Computed values

r²SCAN predicts that CsRb$_{3}$F$_{3}$ (cesium rubidium fluoride) [No. 221] has a site magnetic moment (max.) of 0.03 μ_B, a magnetization of 0.05 T, a magnitude of the spin polarization at the Fermi level of 10 % and an energetic preference for ferromagnetism over the lowest-lying alternative ordering of 22 meV per magnetic atom. r2SCAN+rVV10 gives Li$_{3}$Ag$_{3}$Sb$_{2}$S$_{6}$ [No. 1] a formation energy from the elements of -0.63 eV per atom. GGA-PBE gives LiCeAlGe$_{2}$ (lithium cerium aluminum germanide) [No. 156] a formation energy from the elements of -0.45 eV per atom. r²SCAN predicts that TaV$_{2}$N$_{2}$ (tantalum vanadium nitride) [No. 194] has a D$_{calc}$ of 9.58 g/cm^3, a decomposition energy (negative if stable) of 160 meV atom⁻¹, an atomization energy per atom of 6.42 eV per atom and a density of states at the Fermi level of 0.35 per eV per atom. HSE06 gives CrWN$_{2}$ (chromium tungsten nitride) [No. 38] a calculated E$_{g}$ of 0.06 eV. r²SCAN gives Lu$_{3}$Ru$_{2}$Ge$_{3}$ (lutetium ruthenium germanide) [No. 63] a magnetic moment per atom of 0.00 μ_B/atom. GGA-PBE gives Li2ZnCl4 [I-4] an average volume per atom of 23.9 Å³ per atom. When Li2ZnCl4 (Fd-3m) is measured, the volume is 19.77 Å³/atom (diffraction). r²SCAN predicts that KTiAs (potassium titanium arsenide) [No. 129] has a formation energy from the elements of -0.71 eV per atom. HSE06 predicts that BaPdS2 [Cmcm] has a calculated lowest direct bandgap of 1.19 eV. HSE06 predicts that clinopyroxene LiFeSi$_{2}$O$_{6}$ [No. 15] has an average volume per atom of 10.5 Å³ per atom. In experiments on it, the volume is 10.42 Å³/atom (298 K, diffraction). r²SCAN predicts that KBeSbF6 [P21] has a calculated E$_{g}$ of 5.82 eV. r2SCAN+U predicts that VReBr$_{6}$ (vanadium rhenium bromide) [No. 146] has a D$_{calc}$ of 5.06 g/cm^3 and a decomposition energy (negative if stable) of 20 meV atom⁻¹. HSE06 predicts that As$_{2}$S$_{3}$ [No. 161] has a calculated E$_{g}$ of 1.83 eV. Experimentally, As2S3 (amorphous) has an optical gap of 2.26 eV (298 K, photon energy where absorption coefficient is 100 cm-1). r2SCAN+rVV10 gives UNBr [No. 129] an average volume per atom of 20.0 Å³ per atom. In experiments on it, the volume is 20.61 Å³/atom (diffraction). GGA-PBE predicts that LiAg$_{3}$Ir$_{2}$O$_{6}$ (lithium silver iridium oxide) [No. 12] has a calculated E$_{g}$ of 0.00 eV. HSEsol predicts that LiBiBr$_{6}$ (lithium bismuth bromide) [No. 149] has a calculated lowest direct bandgap of 1.29 eV and a D$_{calc}$ of 4.40 g/cm^3. r2SCAN+U+rVV10 predicts that MnFeO(PO4) [C2/c] has a calculated lowest direct bandgap of 0.33 eV. optB86b-vdW gives PrHCl$_{2}$ [No. 194] (remark: 4f levels left out) an exfoliation energy per unit area of 15.9 meV/Å^2, a monolayer ionization potential of 7.62 eV, a calculated monolayer E$_{g}$,dir − E$_{g}$ of 0.08 eV, a calculated E$_{g}$(monolayer) − E$_{g}$(bulk) of 0.31 eV and a vacuum-level shift from one side of a freestanding layer to the other of 0.00 eV. r2SCAN+rVV10 gives Tl2AgSbSe4 [I-42m] a D$_{calc}$ of 7.18 g/cm^3 and an atomization energy per atom of 2.98 eV per atom. HSEsol predicts that CuCd$_{2}$InSe$_{4}$ (copper cadmium indium selenide) [No. 121] has a magnetic moment per atom of 0.00 μ_B/atom. r²SCAN predicts that Mn$_{2}$Co$_{4}$InSb (manganese cobalt indium antimonide) [No. 123] has a site magnetic moment (max.) of 3.47 μ_B, a magnetization of 1.16 T, a magnitude of the spin polarization at the Fermi level of 20 % and an energetic preference for ferromagnetism over the lowest-lying alternative ordering of 77.6 meV per magnetic atom. r²SCAN predicts that ScNi$_{2}$P$_{2}$ (scandium nickel phosphide) [No. 139] has an average volume per atom of 12.9 Å³ per atom. GGA-PBE predicts that D019 YAl3 [P63/mmc] has a magnetic moment per atom of 0.00 μ_B/atom. r²SCAN gives K$_{2}$InH$_{2}$(BH$_{4}$) [No. 11] a magnetic moment per atom of 0.00 μ_B/atom. GGA-PBE gives LaOs$_{4}$B$_{4}$ (lanthanum osmium boride) [No. 216] a magnetic moment per atom of 0.00 μ_B/atom. r²SCAN gives Na$_{2}$SrCuF$_{7}$ (sodium strontium copper fluoride) [No. 65] a site magnetic moment (max.) of 1.16 μ_B, a magnetization of 0.00 T and an energetic preference for ferromagnetism over the lowest-lying alternative ordering of -171 meV per magnetic atom. GGA-PBE predicts that GdOI [No. 59] has a calculated E$_{g}$ of 1.70 eV. r2SCAN+U gives RbFe$_{2}$Cl$_{6}$ (rubidium iron chloride) [No. 187] a magnetic moment per atom of 0.00 μ_B/atom. r2SCANh gives PbSbO$_{2}$Br [No. 63] a formation energy from the elements of -1.34 eV per atom. r²SCAN predicts that ScZr$_{8}$In intermetallic [No. 11] has a magnetic moment per atom of 0.00 μ_B/atom. r²SCAN predicts that CoNiPd$_{2}$Sn$_{4}$ intermetallic [No. 10] has a bulk modulus K of 123 GPa. r2SCAN+rVV10 gives MgAu2O4 [I41/a] an average volume per atom of 15.1 Å³ per atom.